Crystal; Space group; Case; Functional; Remark; Result; experiment
hexagonal MgHf5; P-62m; -; OFR2; -; volume 21.5 A^3/atom; -
tetragonal RbMgP; P4/nmm; -; PET-OMAD-S (machine-learned potential); -; minimum optical phonon frequency ω_min at the Γ point (imaginary modes negative) 72.77 cm-1; -
tetragonal La2NiSnO6; P4/mmm; at p = 3 GPa; DFT-PBEsol; doubtful; volume 12.2 A^3/atom; -
Li2HgGeS2Se2; Fmm2; on the lattice of Li2HgSiS2Se2; DFT-HSE06; -; "calculated direct band gap 2.227 eV; Voigt–Reuss–Hill shear modulus 17.96 GPa; Hill-averaged Young's modulus 47.50 GPa; ν_H 0.322; polycrystalline longitudinal sound velocity 3.798 km/s; speed of sound (shear waves, polycrystal) 1.946 km/s"; -
zinc-blende tantalum nitride; F-43m; -; DFT-r2SCAN; -; "density of states within about 0.2 eV of the Fermi energy 0.625 states/eV per atom; mean carrier speed at the Fermi energy 4.098 10⁵ m/s; E − E(WC-type) 510.0 meV/atom"; -
orthorhombic C4H6I2N2Zn; Cmcm; at p = 2 GPa; rVV10; -; volume 14.7 A^3/atom; C4H6I2N2Zn (Cmcm) at ambient pressure: volume = 17.37 Å³/atom (220 K, diffraction)
monoclinic La2Ag2Cu; C2/m; -; DFT-HSE06; -; calculated E_gap 0.00 eV; -
In2Ga3N3Sb2; R3m; -; DFT-r2SCAN; -; "ρ 6.418 g cm⁻³; average distance from each atom to its closest neighbor 2.267 Å; lattice parameter a 3.263 Å; unit cell dimension c 60.98 Å; average nearest-neighbor distance at the 4-coordinate N site 2.023 Å"; -
MgZnO2; Cm; +1.6% biaxial strain in the (001) plane, other dimensions held; DFT-r2SCAN; -; electron effective mass 0.29 m_e; -
monoclinic CaTiBr5; C2/c; -; DFT-r2SCAN; -; mean distance between the Br site and its first-shell neighbors 2.580 Å; -
cubic CaV7O12; Im-3; -; DFT-r2SCAN; -; "reflectivity at 589 nm 5.272 %; refractive index n (λ = 589 nm) 1.560; 589 nm extinction coefficient 0.183; refractive index n (λ = 193 nm) 1.951; 193 nm extinction coefficient 1.253"; -
tetragonal CaGe2S3; I4/mmm; -; DFT-HSE06; -; "ρ 3.701 g cm⁻³; average distance from each atom to its closest neighbor 2.658 Å; lattice parameter a 3.893 Å; unit cell dimension c 16.67 Å; average nearest-neighbor distance at the 6-coordinate Ge site 2.746 Å"; -
B2 lead selenide; -; at p = 4 GPa; MS-B86bl; doubtful; density of states within about 0.2 eV of the Fermi energy 0.434 states/eV per atom; -
monoclinic Y3ScGeBiSe2; Pm; -; WC; -; density of states within about 0.2 eV of the Fermi energy 0.292 states/eV per atom; -
monoclinic Ti2TaNbCo4Al4; Cm; -; DFT-r2SCAN; -; volume 13.8 A^3/atom; -
rhombohedral PbOsF6; R-3; -; SevenNet-l3i5 (machine-learned potential); -; heat of formation -1.98 eV per atom; -
tetragonal Sc3NbCo4; P4/mmm; -; SevenNet-0 (machine-learned potential); -; "elastic constant C44 34.07 GPa; ν_H 0.403; polycrystalline longitudinal sound velocity 5.379 km/s; speed of sound (shear waves, polycrystal) 2.165 km/s; elastic Debye temperature θ_D 295.6 K"; -
trigonal PtSnMoS6; P3m1; fixed PtSnMoSe6 cell; rev-vdW-DF2; -; density of states within about 0.2 eV of the Fermi energy 0.352 states/eV per atom; -
Cd2B2SiO7; P-421m; -; HSE06+BSE; -; index of refraction n at a wavelength of 589 nm accounting for electron-hole attraction 1.910; -
orthorhombic Na2ZnBr4; Cmmm; +2% biaxial strain parallel to (001); GLLB-SC; -; calculated E_gap 5.47 eV; -
orthorhombic CoNi7B4; Cmm2; -; DFT (LDA); -; net magnetization 0.00 Bohr magnetons per atom; -
monoclinic Sn2SSeTe2; C2; ordering with C2 symmetry, 100% of pairs unlike; DFT-PBEsol; -; calculated E_gap 0.41 eV; -
tetragonal Mn5SeTe4; I-4m2; fixed Cd5SeTe4 cell; TM; -; highest spin magnetic moment among all atomic sites 4.455 Bohr magnetons; -
trigonal Sn3S5Te; P31m; -; PET-MAD-S 1.6+D3(BJ) (machine-learned potential); -; "elastic constant C44 8.09 GPa; ν_H 0.263"; -
MnFe2Ga3; Cmmm; -; PET-OMat-S (machine-learned potential); -; minimum optical phonon frequency ω_min at the Γ point (imaginary modes negative) 142.1 cm-1; -
monoclinic La4Zn4InSn3; Pm; -; DFT-r2SCAN; -; volume 25.6 A^3/atom; -
cubic AgTlVF6; F-43m; -; PET-OMat-S (machine-learned potential); -; volume 18.3 A^3/atom; -
hexagonal K2AgCuTe2; P-6m2; -; AM05; -; heat of formation -0.51 eV per atom; -
tetragonal Sc5PdSn4; P4/mmm; -; DFT-r2SCAN; -; calculated E_gap 0.00 eV; -
rhombohedral MnNbO3; R-3c; FM spin arrangement; DFT-r2SCAN; -; net magnetization 0.80 Bohr magnetons per atom; -
orthorhombic LaMnIrP2; F222; -; DFT-PBEsol; -; heat of formation -1.04 eV per atom; -
cyclohexasulfur (sulfur); -; +1.5% biaxial strain parallel to (0001); r²SCAN+D3(BJ); -; "directionally averaged hole effective mass (harmonic mean) 2.373 m_e; elastic strain energy 0.928 meV/atom; direction-averaged in-plane stress σ_ip (positive for tension) 0.504 GPa"; -